DFT results

## Au1 Cu2 Ga1 S2 Se2 (No. 111), periodic 2/2 multilayer
PBEsol+DMFT results
maximum long-time d-shell magnetic moment in the paramagnetic phase: 0.015 μ_B
largest unscreened (instantaneous) d-shell local moment: 0.392 μ_B
effective mass enhancement: 1.005

## As1 Ge1 Mg1 Sb1 (No. 24), periodic 1/1 multilayer
HSE06 results
mean atomic volume: 27.8 Å³ per atom

## Co2 Os3 Ru3 Sc4 (No. 166), periodic 2/2 multilayer
PBEsol results
heat of formation: -0.35 eV/atom

## Cd1 Cs1 S3 Sc1 (No. 63)
TPSS results
remark: doubtful: it includes the strain energy of another functional's geometry
heat of formation: -1.37 eV/atom

## Co3 Mo1 Nb2 Ti2 (No. 99), periodic 2/2 multilayer
r2SCAN results
density of states N(E) averaged over approximately EF ± 0.4 eV: 0.640 states/eV per atom
DOS spin polarization near EF: 36.03 %
maximum site-projected spin moment: 1.566 μ_B

## HfCoB3 (Cmcm)
PET-OMat-S (machine-learned potential) results
Debye characteristic temperature from elastic data: 692.9 K

## MoWAl10 (P321), 2 + 2 superlattice
rSCAN results
calculated E_gap: 0.00 eV

## C6 Si3 V1 W2 (No. 156)
LDA results
remark: doubtful: it includes the strain energy of another functional's geometry
heat of formation: 0.21 eV/atom

## Ce1 Ir1 Si1 (No. 109)
HSE06 results
heat of formation: -1.06 eV/atom

## Ni1 Pt2 Ta1 (No. 139)
SevenNet-0 (machine-learned potential) results
mean atomic volume: 14.9 Å³ per atom

## C3 Cr1 Hf1 Ta1 (No. 44)
SevenNet-0 (machine-learned potential) results
heat of formation: -0.45 eV/atom

## Pt1 Ti2 (No. 139)
LDA results
remark: doubtful: it includes the strain energy of another functional's geometry
heat of formation: -0.69 eV/atom

## Ru1 Sc2 (No. 123)
PET-OMAD-S (machine-learned potential) results
bulk modulus K: 81 GPa

## ordered Hf0.5Ti0.5Ag (No. 11), periodic 2/2 multilayer
LDA results
remark: doubtful: it includes the strain energy of another functional's geometry
heat of formation: -0.05 eV/atom

## Au2 Cd2 Sc1 Y1 (No. 123), periodic 1/1 multilayer
r2SCAN results
heat of formation: -0.59 eV/atom

## ordered Si0.5Ge0.5 (No. 4), periodic 2/2 multilayer
TPSS results
mean atomic volume: 19.5 Å³ per atom

## Pd2 V1 (No. 71)
r2SCAN results
mass density: 10.35 g/cm³
⟨dNN⟩: 2.680 Å
length of lattice vector a: 2.720 Å
unit-cell parameter b: 3.771 Å
lattice parameter c: 8.255 Å
average distance between Pd and its 12 nearest neighbours: 2.716 Å
measured: a = 2.75, b = 3.751, c = 8.25 Å (diffraction, on the paper's own axes)

## Hf1 Sc2 Tl1 (No. 123)
HISS results
mean atomic volume: 23.3 Å³ per atom

## Cu2 Mg1 S2 Se2 Sn1 (No. 3), periodic 1/1 multilayer
LDA results
density of states N(E) averaged over approximately EF ± 0.4 eV: 0.179 states/eV per atom

## In2 Nb1 O8 V1 (No. 38), periodic 1/1 multilayer
PBEsol results
heat of formation: -2.15 eV/atom

## SnSeS (P-3m1), 2 + 2 superlattice
HSE06+D3 results
mean atomic volume: 25.0 Å³ per atom

## B1 Cu1 Hg2 S2 Se2 (No. 5), periodic 1/1 multilayer
r2SCAN results
mass density: 6.919 g/cm³
⟨dNN⟩: 2.178 Å
length of lattice vector a: 8.010 Å
unit-cell parameter b: 10.43 Å
lattice parameter c: 5.658 Å
β (conventional cell): 134.9 deg

## Hf4 Sn1 Zn1 (No. 123), periodic 1/1 multilayer
r2SCAN results
mass density: 11.90 g/cm³
⟨dNN⟩: 2.996 Å
length of lattice vector a: 3.201 Å
lattice parameter c: 12.22 Å
average distance between Sn and its 14 nearest neighbours: 3.359 Å
average distance between Zn and its 14 nearest neighbours: 3.106 Å

## CoCu3 (I4/mmm)
AM05 results
total magnetic moment per atom: 0.36 Bohr magnetons per atom

## Mo2NiPt (P2/m), 2 + 2 superlattice
r2SCAN results
mean atomic volume: 14.1 Å³ per atom

## Nb2Ir3Ru3 (P-3m1), 2 + 2 superlattice
HSE06 results
remark: doubtful: it includes the strain energy of another functional's geometry
heat of formation: -0.50 eV/atom

## wurtzite ZnS (P63mc)
BLYP+U results
CBM effective mass: 0.16 m0
measured: electron mass = 0.28 m_e (experimental value quoted from Madelung's 1992 compilation)

## Co1 Ge1 Mn1 (No. 194)
r2SCAN results
remark: doubtful
heat of formation: -0.20 eV/atom

## ordered Sr3Sn0.5Si0.5O (No. 123), periodic 2/2 multilayer
r²SCAN+rVV10 results
calculated E_gap: 0.00 eV

## Ni1 Rh1 Y2 (No. 59), periodic 2/2 multilayer
r²SCAN+rVV10 results
density of states N(E) averaged over approximately EF ± 0.4 eV: 0.460 states/eV per atom

## Ge2 La1 Pt1 (No. 63)
HSEsol results
calculated E_gap: 0.00 eV

## Cu1 Ga1 Hg2 S4 (No. 121)
PBEsol results
heat of formation: -0.40 eV/atom